Computed values

## Hf3ZrSe4H8 (R3m)
DFT-PBEsol results
elastic Debye temperature θD: 434.6 K

## RhMg2Ca (Pnma), indium replacing magnesium (InMg), 1 of 16 replaced
DFT-PBEsol results
cell parameter a: 7.781 angstrom
b: 7.848 angstrom
lattice parameter c: 5.608 angstrom
average of the 12 shortest interatomic distances from the doping site: 3.115 angstrom
relative change in volume per atom: 0.105 %

## PtRh2Sc3(101) slab (P4/mmm), d_slab = 9.1 Å
DFT-HSE06 results
electron work function: 3.20 eV

## Zn2Au2Pd(10-11) slab (R-3m), d_slab = 10.8 Å
DFT-HSE06 results
near-Fermi-level density of states (DOS, window half-width ≈ 0.2 eV): 0.152 states/eV per atom

## Sn3RhLa(100) slab (I4mm), d_slab = 4.7 Å
HISS+SOC results
remark: doubtful
near-Fermi-level density of states (DOS, window half-width ≈ 0.2 eV): 0.643 states/eV per atom

## PtAg2Cu4 (R3m), (11-20) surface, 6.8 Å film
DFT-PBEsol results
near-Fermi-level density of states (DOS, window half-width ≈ 0.2 eV): 0.415 states/eV per atom

## LuVO4 (C2/c), Se substituting for V, 1 in 4
DFT-HSE06 results
computed max. energy gap near EF: 1.967 eV
computed gap between the highest occupied and lowest unoccupied levels: 1.967 eV
total spin magnetic moment of the cell: 1 Bohr magnetons
largest local spin magnetic moment μ_spin: 0.259 Bohr magnetons
experiment: LuVO4 (I41/amd): optical gap 3.76 eV (at an unstated temperature, by optical absorption, on a single crystal)

## Al2CuNi3(110) slab (P4/mmm), d_slab = 6.1 Å
MS-B86bl results
electron work function: 4.82 eV

## ordered Hf0.75Ti0.25Bi (Pmmn), neutral bismuth-on-titanium antisite defect (BiTi), 32-site supercell
OFR2 results
near-Fermi-level density of states (DOS, window half-width ≈ 0.4 eV): 0.679 states/eV per atom

## WSTe (P-6m2), arsenic replacing tellurium (AsTe), 1 of 8 replaced
r2SCAN+D3(BJ) results
cell parameter a: 3.292 angstrom
lattice parameter c: 13.38 angstrom
average of the 3 shortest interatomic distances from the doping site: 2.551 angstrom
relative change in volume per atom: -2.027 %

## rock-salt SrPo(001) slab, d_slab = 10.1 Å
DFT-HSE06 results
electron affinity (EA): 2.28 eV

## SrAuBiSe3 (P21/m)
DFT-PBEsol results
lowest ω_opt(Γ) (< 0 if imaginary): 18.81 cm-1

## In3Hg2Li3S8 (P-4)
DFT-HSE06 results
atomic volume: 23.6 Å3/atom

## ordered BiSbSe1.5Te1.5, neutral antimony-on-tellurium antisite defect (SbTe) (6-fold site) in a sheet, 20-site supercell
DFT (LDA) results
remark: doubtful
total spin magnetic moment of the cell: 0.000 Bohr magnetons
largest local spin magnetic moment μ_spin: 0.000 Bohr magnetons

## ScIn2AlN4 (R3m), Pb substituting for Al, 1 in 4
BEEF-vdW results
remark: doubtful: it includes the strain energy of another functional's geometry
substitutional energy: 5.48 eV

## In2PdHf6 (P-62m), cadmium replacing indium (CdIn), 1 of 6 replaced
DFT-r2SCAN results
cell parameter a: 8.097 angstrom
lattice parameter c: 3.377 angstrom
average of the 11 shortest interatomic distances from the doping site: 3.079 angstrom
relative change in volume per atom: -0.137 %